| Compound | Space group | Case | Functional | Remark | Result | experimental value |
|---|---|---|---|---|---|---|
| RuCoSi₂ | P2₁ | - | vdW-DF-cx | - | magnetization M 0.18 Bohr magnetons per atom | - |
| CoPtNi | P3m1 | +1.5% uniaxial strain along [11-20] | SevenNet-l3i5 (machine-learned potential) | - | energy difference ΔE with respect to the unstrained lattice 1.252 meV per atom; axial stress under uniaxial loading (tensile positive) 1.950 GPa | - |
| InGaAlN₃ | P3m1 | - | DFT (LDA) | - | electron effective mass m* 0.15 mₑ | - |
| GeHf₃O₈ | C2 | - | PW91 | doubtful | hole conductivity effective mass (directional harmonic mean) 1.861 mₑ | - |
| AgAl | R3̄m | - | PW91 | - | density of electronic states g(E) within roughly 0.2 eV on either side of the Fermi level 0.338 states/eV per atom; average Fermi velocity 10.26 10⁵ m/s | - |
| BaFeCoAs₂ | I4̄m2 | (001)-plane biaxial strain: +2%, cell clamped out of plane | DFT-PBE | - | mean nearest-neighbor separation 2.569 Å; min. Fe–1NN distance 2.345 Å; distance from iron to the furthest atom in its first coordination sphere 2.345 Å | - |
| spinel Ni₃O₄ | - | - | DFT-PBEsol | - | density of electronic states g(E) within roughly 0.4 eV on either side of the Fermi level 0.631 states/eV per atom | - |
| HfZrN₂ | P6̄m2 | - | DFT (LDA) | - | enthalpy of formation -2.15 eV atom⁻¹ | - |
| zinc-blende SnGe | - | - | DFT-PBEsol | - | volume per atom 28.8 A^3/atom | - |
| VTaNb₂N₄ | P4/mmm | - | DFT-PBE | - | magnetization M 0.11 Bohr magnetons per atom | - |
| MgZnSSe | R3m | - | DFT-PBE | - | volume per atom 23.4 A^3/atom | - |
| A15 V₃Ga | - | - | PET-OMat-S (machine-learned potential) | - | volume per atom 13.7 A^3/atom | - |
| calcite-type GaBO₃ | R3̄c | +1.5% isotropic strain within the (0001) plane | DFT-PBE | - | cell length a 4.702 Å; lattice parameter c 14.28 Å; theoretical density 4.685 g/cm^3; mean nearest-neighbor separation 1.523 Å; min. B–1NN distance 1.393 Å; distance from boron to the furthest atom in its first coordination sphere 1.393 Å | unstrained GaBO3 (R-3c): a = 4.571, c = 14.192 Å (single crystal, 293 K, single-crystal X-ray diffraction) |
| H4InNF4 | I4/mcm | - | PBE+D3(BJ) | - | calculated bandgap energy 4.06 eV | - |
| ScYN₂ | P3m1 | same cell size and shape as ScInN₂ | revPBE | - | calculated bandgap energy 2.78 eV | - |
| KBiTi₂O₆ | P4/mmm | - | DFT-PBEsol | - | enthalpy of formation -2.50 eV atom⁻¹ | - |
| Ni₂PCl | P4̄m2 | - | DFT-PBE | - | enthalpy of formation -0.24 eV atom⁻¹ | - |
| BSb | - | 2D slab, biaxially strained in plane by +2% | DFT-PBEsol | - | mean nearest-neighbor separation 2.179 Å; z_max − z_min of the atomic positions 0.000 Å; min. Sb–1NN distance 2.179 Å; distance from antimony to the furthest atom in its first coordination sphere 2.179 Å | - |
| cubic SrTiO₃ | Pm3̄m | - | rSCAN | - | electron effective mass m* 0.62 mₑ | electron mass 1.8 mₑ (roughly, a density-of-states mass, at light doping, below 9 K, from the electronic specific heat, on Nb-doped single crystals) |
| Cd₃SSe₂ | I4̄m2 | - | DFT-PBE | without LO-TO splitting | highest phonon wavenumber at q = 0 (without LO–TO splitting) 245 cm^-1 | - |
| MoAsBr | P-6m2 | - | rev-vdW-DF2 | - | volume per atom 20.0 A^3/atom | - |
| Li₄SnSiP₄ | Amm2 | pressurized to 12 GPa | DFT-PBE | - | density of electronic states g(E) within roughly 0.2 eV on either side of the Fermi level 0.174 states/eV per atom | - |
| InSb-I | - | under uniaxial strain of +2.4% in the [111] direction, other dimensions fixed | DFT (r2SCAN) | - | energy difference ΔE with respect to the unstrained lattice 4.808 meV per atom; axial stress under uniaxial loading (tensile positive) 1.841 GPa | - |
| CdMn₂ZnTe₄ | R3m | uniaxial strain ε = -0.8% along [112̄0] | PW91 | - | magnetization M 1.25 Bohr magnetons per atom | - |